- InTi$_3$B (space group Pm$\bar{3}$m): optB88-vdW formation energy -0.39 eV per atom
- W$_2$BiLiO$_8$ (space group I$\bar{4}$): DFT (LDA) (remark: doubtful: it includes the strain energy of another functional's geometry) formation energy -2.26 eV per atom
- BaMgPtGe2 (space group I-4m2): WC (remark: doubtful: it includes the strain energy of another functional's geometry) formation energy -0.67 eV per atom
- BTaO$_4$ (space group F$\bar{4}$3m): DFT (PBEsol) formation energy -2.63 eV per atom
- SnMg$_2$GeN$_4$ (space group Pmn2$_1$): DFT (LDA) (remark: doubtful: it includes the strain energy of another functional's geometry) formation energy -0.75 eV per atom
- Ga$_4$V$_2$Ti (space group I4/mmm): r²SCAN+SOC formation energy -0.38 eV per atom
- beta-RuP4 (space group P-1): DFT (LDA) (remark: doubtful: it includes the strain energy of another functional's geometry) formation energy -0.52 eV per atom
- In$_7$NP$_6$ (space group I$\bar{4}$m2): PET-OMAD-S (machine-learned potential) formation energy -0.12 eV per atom
- AgGeP (space group R3m): DFT (LDA) formation energy 0.25 eV per atom
- TaCsN$_2$ (space group I$\bar{4}$2d): PET-MAD-S 1.6+D3(BJ) (machine-learned potential) formation energy -1.19 eV per atom
- NiRh$_3$Mo$_2$ (space group P$\bar{6}$m2): DFT (r2SCAN) (remark: doubtful) formation energy -0.06 eV per atom
- SnCu$_8$Si (space group P4/m): optPBE-vdW formation energy 0.03 eV per atom
- indium(II) telluride-I: PET-OMat-S (machine-learned potential) formation energy -0.31 eV per atom [experiment: formation enthalpy = -71.2 kJ/mol (298.15 K, direct synthesis in a calorimetric bomb)]
- GaZnPdBa (space group R3m): hybrid DFT (HSE06) (remark: doubtful: it includes the strain energy of another functional's geometry) formation energy -0.59 eV per atom
- AlGa$_2$In$_2$P$_5$ (space group R3m): DFT (LDA) formation energy -0.35 eV per atom
- VW2N3 (space group R32): DFT (PBEsol) formation energy -0.73 eV per atom
- Mo$_2$S$_3$Se (space group Pm): r²SCAN+D3(BJ) formation energy -0.99 eV per atom
- InClBr2 (space group Cm): r²SCAN+D3(BJ) formation energy -1.30 eV per atom
- W$_2$VTa (space group P2/m): SG4 formation energy -0.04 eV per atom
- Al$_3$As$_2$N (space group Cmc2$_1$): DFT (r2SCAN) formation energy -0.81 eV per atom
- CoGe2 (space group I4/mcm): RPA@r²SCAN formation energy -0.03 eV per atom
- BiCu$_3$Se$_4$ (space group C2/m): hybrid DFT (HSE06) formation energy -0.16 eV per atom
- YZr2Ni2 (space group I4/mmm): DFT (LDA) (remark: doubtful: it includes the strain energy of another functional's geometry) formation energy -0.22 eV per atom
- Cu2PbSTeSe (space group P21): r²SCAN+SOC (remark: doubtful: it includes the strain energy of another functional's geometry) formation energy -0.21 eV per atom